Calculated properties

Q: What does PBE give for a neutral C interstitial in L12 Ni3Pt (space group Pm-3m) (32-atom cell)?
A: The electronic DOS in a window of about ±0.4 eV centered on the Fermi energy is 1.454 states/eV per atom, the spin polarization near the Fermi level is -46.17 %, the total magnetic moment per cell is 15.56 μB and the maximum local spin moment is 0.686 μB.

Task: estimate the PBEsol result for MnHgSSe (11-20) (space group No. 156) (6.2 Å thick film).
Answer: calculated bandgap energy 0.27 eV

Task: estimate the LDA result for Zn3SSeTe (space group No. 156).
Answer: calculated E_gap (HOMO-LUMO) 0.103 eV

Task: estimate the PBE+D3(BJ) result for an ultrathin sheet of Pt3SSe5 (space group No. 8) (2-layer slab) (remark: doubtful).
Answer: ionization energy 5.06 eV

Q: What does PBE+D3 give for beta-LiPb (110) (9.9 Å thick film)?
A: The work function is 3.55 eV.

Task: estimate the PW91 result for the (110) surface of Li2CaSi (space group P4/mmm) (5.0 Å film) (remark: doubtful: it includes the strain energy of another functional's geometry).
Answer: γ_surf 0.40 J/m²

Q: What does MACE-MPA-0 (machine-learned potential) give for Sb replacing Nb in NbMoS2Se2 (space group No. 187) (1 of 4 replaced) (remark: doubtful: it includes the strain energy of another functional's geometry)?
A: The substitutional energy is 4.01 eV.

Task: estimate the PBE+D3(BJ) result for InGaSSe (space group No. 160).
Answer: lowest zone-center optical phonon frequency (negative if imaginary) 50.98 1/cm

Task: estimate the PET-MAD-S 1.6 (machine-learned potential) result for the (001) surface of Cd3SSe2 (space group Immm) (5.9 Å film).
Answer: γ_surf 0.68 J/m²

Q: What does PBE give for a neutral In interstitial in InGaAl2P4 (space group Pm) (32-atom cell)?
A: The calculated maximum gap around the Fermi energy is 1.145 eV and the calculated E_gap (HOMO-LUMO) is 0.000 eV.

Q: What does SevenNet-0+D3(BJ) (machine-learned potential) give for beta-NbNO (010) (10.0 Å thick film)?
A: The γ_surf is 2.56 J/m².

Task: estimate the PBE0@PBE result for Ga5P4As (010) (space group No. 8) (7.9 Å thick film).
Answer: electron affinity (EA) 3.44 eV

Q: What does PET-MAD-S 1.6 (machine-learned potential) give for Al2PSb (space group P-4m2)?
A: The atomic volume is 24.7 Å3/atom.

Task: estimate the HSEsol result for NaScCl4 (space group Pbcn).
Answer: calculated maximum gap around the Fermi energy 5.342 eV and calculated E_gap (HOMO-LUMO) 5.342 eV

Task: estimate the PBEsol result for B27 titanium monosilicide (100) (9.8 Å thick film).
Answer: electronic DOS in a window of about ±0.2 eV centered on the Fermi energy 0.586 states/eV per atom

Q: What does revPBE give for the (001) face of stishovite (silica) (space group No. 136) (8.1 Å thick film) (remark: doubtful: it includes the strain energy of another functional's geometry)?
A: The γ_surf is 2.20 J/m².
In the lab, SiO2 (amorphous, fused silica) shows a mean surface energy of 0.3 J/m² (approximate, solid-vapour).

Task: estimate the WC result for the (111) surface of Al (space group Fm-3m) (11.5 Å film).
Answer: work function 4.14 eV
When it is measured, the work function is 4.24 eV ((111) face, clean surface).

Task: estimate the PBE result for B3 titanium carbide (110) (5.0 Å thick film) (remark: doubtful: it includes the strain energy of another functional's geometry).
Answer: γ_surf 1.96 J/m²
When TiC (Fm-3m) is measured, the mean surface energy is 1.19 J/m² (polycrystal).

Q: What does PBE give for spinel sodium tungstate?
A: The atomic volume is 14.1 Å3/atom.
In experiments on it, the volume is 13.59 Å³/atom (298 K, diffraction).

Q: What does PBEsol give for Mn replacing Fe (site 4 of 6) in Fe9CoPt2 (space group No. 10) (Mn doping level: 5.56%)?
A: The electronic DOS in a window of about ±0.4 eV centered on the Fermi energy is 0.833 states/eV per atom, the spin polarization near the Fermi level is -32.66 %, the total magnetic moment per cell is 54.03 μB and the maximum local spin moment is 3.060 μB.

Task: estimate the HSE06@PBE result for zinc-blende SiGe (110) (5.9 Å thick hydrogen-passivated film).
Answer: calculated minimum direct energy gap 2.165 eV

Task: estimate the PBE result for the (010) surface of NbW (space group Cmmm) (6.8 Å film).
Answer: work function 4.68 eV

Task: estimate the rev-vdW-DF2 result for a neutral vacancy on the N sublattice (site 2 of 2) in boron nitride (space group No. 187) (36 atoms per supercell).
Answer: total magnetic moment per cell 0.999 μB and maximum local spin moment 0.095 μB

Q: What does r2SCAN give for Pb replacing Mg in CsCl-type MgSc (1 of 16 replaced)?
A: The substitutional energy is -1.32 eV.